Calculated properties

- rhombohedral ZnCN2 [R3m, no. 160]: r²SCAN volume 12.2 Å³ per atom [experimental value: ZnCN2 (I-42d): volume 13.16 Å³/atom (293 K, diffraction)]
- fcc MoH: PBE volume 8.8 Å³ per atom
- BaNiO3-type BaZrSe3: r2SCAN+rVV10 volume 28.4 Å³ per atom
- hexagonal LiZnAs [P63mc, no. 186]: r²SCAN volume 16.6 Å³ per atom
- CaSO4 [Ama2], no spin: r²SCAN volume 12.7 Å³ per atom [experimental value: CaSO4 (Cmcm): volume 12.73 Å³/atom (diffraction)]
- trigonal Mg3Ti5C2O4 [P3m1, no. 156]: r²SCAN volume 10.9 Å³ per atom
- Ca3Pt [Cmcm]: r²SCAN volume 30.7 Å³ per atom
- tetragonal YNiC [P4/mmm, no. 123]: r²SCAN volume 15.3 Å³ per atom